Computed values

Formula & Symmetry & Case & Method & Remark & Calculated energy gap [eV] & expt. \\
\hline
KLaSSe & R3m & - & HSE06 hybrid DFT & - & 3.19 & - \\
Ag2HgI4 & I-42m & (101) surface, 22.6 Å film & HSE06 hybrid DFT & - & 2.50 & Ag2HgI4 (I-4): band gap 2.45 eV (nanostructure, diffuse reflectance) \\
hexagonal Zr2Se(11-20) & P63/mmc & 5.2 Å thick & r2SCAN meta-GGA & - & 0.00 & - \\
Ag2ZnSiO4 & I-4 & (100) surface, 12.4 Å film & r2SCAN meta-GGA & - & 1.01 & - \\
rhombohedral NaSrPb3B3N6 & R-3m & - & HSE06 hybrid DFT & - & 0.76 & - \\
monoclinic Rb2P2MnS6(010) & P21/c & 6.1 Å thick & GAM & - & 1.97 & - \\
Mn2Ga2Se5 & P-3m1 & sheet, 2 layers & HSE06 hybrid DFT & not the ground state; doubtful & 0.48 & - \\
BaSrCdAs2 & Cmc21 & (100) surface, 9.0 Å film & MS-PBEl & - & 0.88 & - \\
MgPdAuZn & - & slab model of the (110) surface, approximately 13 Å thick, with Ag on the outermost Au sites & HSE06 hybrid DFT & - & 0.00 & - \\
tetragonal DyNiSb2 & P4/nmm & - & PBEsol+DMFT & 4f levels left out & 0.00 & - \\
PtPdCu2 & Fm-3m & (110) surface, 4.2 Å film & r2SCAN meta-GGA & - & 0.00 & - \\
rhombohedral Fr3Ag3Sb2 & R-3m & - & DD-r2SCANH & - & 2.21 & - \\
tetragonal Mg3Au2In(110) & P4/mmm & 9.4 Å thick & v2-sregTM & - & 0.00 & - \\
B2 CaPd & - & - & HISS & - & 0.00 & - \\
hexagonal MgNi2In & P63/mmc & - & v2-sregTM & - & 0.00 & - \\
tetragonal MgSnN2(110) & I-42d & 8.5 Å thick & HSE06 hybrid DFT & - & 1.83 & bulk MgSnN2 (alloy, Fm-3m): band gap 2.3 eV \\
monoclinic Ca2O2Cl3(010) & C2/m & 6.0 Å thick & r2SCAN meta-GGA & - & 0.00 & - \\
monoclinic Mo5Al & C2/m & - & DFT (PBEsol) & - & 0.00 & - \\
tetragonal Y2AuSi2(100) & P4/mbm & 10.2 Å thick & HSE06 hybrid DFT & - & 0.00 & - \\
Y6RuSb2 & P-62m & (10-10) surface, 14.1 Å film & HSE12s & - & 0.00 & - \\
orthorhombic W2Pd3Pt3 & C222 & - & HSE06 hybrid DFT & - & 0.00 & - \\
MnSnSe4 & P2/m & sheet, 1 layer & HSE06 hybrid DFT & doubtful & 0.53 & - \\
orthorhombic Ca3Mg2In2(100) & Immm & 9.3 Å thick & BLYP & - & 0.00 & - \\
tetragonal Sc3Co2Zn(101) & P4/mmm & 5.9 Å thick & DFT (PBEsol) & - & 0.00 & - \\